LDA predicts that SrNb2Cu2 (I4/mmm) has a volume of 18.7 Å³ per atom.
r2SCAN gives rhombohedral Ti2Nb2C3 (R3m, no. 160) a density of states within about 0.2 eV of the Fermi level of 0.435 states/eV per atom.
PET-OMAD-S (machine-learned potential) gives hexagonal ZrYB4 (P6/mmm, no. 191) a shear modulus (Hill average) of 170.9 GPa, a Young's modulus (Hill average) of 396.9 GPa, an elastic constant C11 of 439.4 GPa, an elastic constant C12 of 56.12 GPa, an elastic constant C13 of 107.3 GPa and an elastic constant C33 of 338.6 GPa.
rSCAN predicts that tetragonal AlGa2P3 (I-4m2, no. 119) (at 6 GPa) has a computed band gap of 1.80 eV.
r2SCAN predicts that cubic Cd2LaCa (Fm-3m, no. 225) (lattice parameters set to CaLaRh2 values) has a density of states within about 0.2 eV of the Fermi level of 0.530 states/eV per atom, a mean Fermi velocity of 5.846 10⁵ m/s, a Drude plasma energy (mean over directions) of 4.925 eV and a resistivity times mean free path, ρλ (mean over directions) of 12.75 10⁻¹⁶ Ω m².
SCAN gives orthorhombic PdPtZr2 (Cmmm, no. 65) a computed band gap of 0.00 eV.
GFN1-xTB (tight binding) gives Pd7Zn (Fm-3m) a shear modulus (Hill average) of 12.56 GPa, a Young's modulus (Hill average) of 36.46 GPa, an elastic constant C11 of 135.3 GPa, an elastic constant C12 of 118.7 GPa, an elastic constant C44 of 16.55 GPa and a Poisson's ratio (Hill average) of 0.451.
PBEsol predicts that tetragonal Cd4SSe2Te (I-42m, no. 121) has an elastic Debye temperature of 183.1 K.
rigid-ion Morse (force field) predicts that orthorhombic Zn3MgO4 (Cmmm, no. 65) (uniaxial [100] strain of -1.2%) has an energy relative to the unstrained cell of 1.188 meV/atom and a uniaxial stress, positive in tension of -3.498 GPa.
r2SCAN predicts that monoclinic Sn2Cd3Te5 (C2/m, no. 12) has a volume of 29.6 Å³ per atom.
r2SCAN+D3(BJ) predicts that triclinic Pt3STeSe4 (P1, no. 1) has a density of 9.217 g/cm³, a mean distance to the nearest neighbour of 2.491 Å, a lattice constant a of 6.425 Å, a lattice constant b of 6.428 Å, a lattice constant c of 6.452 Å and a mean distance from Se to its 3 nearest neighbours of 2.521 Å.
PET-OMat-S (machine-learned potential) gives NiAlPSe (R3m) a shear modulus (Hill average) of 21.28 GPa, a Young's modulus (Hill average) of 58.65 GPa, an elastic constant C11 of 131.2 GPa, an elastic constant C12 of 65.70 GPa, an elastic constant C13 of 59.56 GPa and an elastic constant C33 of 99.38 GPa.
rVV10 gives trigonal WTaSSe3 (P3m1, no. 156) a lowest optical phonon at the zone centre (negative if imaginary) of 19.08 cm⁻¹.
r2SCAN predicts that tetragonal FeRuSc2 (P4/mmm, no. 123) (remark: doubtful) has a bulk modulus of 105 GPa.
MACE-MPA-0 (machine-learned potential) gives CaGe (Cmcm) (+3% biaxial strain in the (001) plane, other dimensions held) a lowest optical phonon at the zone centre (negative if imaginary) of 71.88 cm⁻¹.
PET-OMAD-S (machine-learned potential) predicts that orthorhombic ZrHfB4 (Pmmm, no. 47) has a shear modulus (Hill average) of 207.3 GPa, a Young's modulus (Hill average) of 477.6 GPa, a Poisson's ratio (Hill average) of 0.152, a longitudinal speed of sound in a polycrystal of 7.606 km/s, a transverse speed of sound in a polycrystal of 4.872 km/s and an elastic Debye temperature of 741.7 K. In experiments on ZrHfB4 (alloy, P6/mmm), the Young's modulus is 528.2 GPa (98% dense, micro-indentation).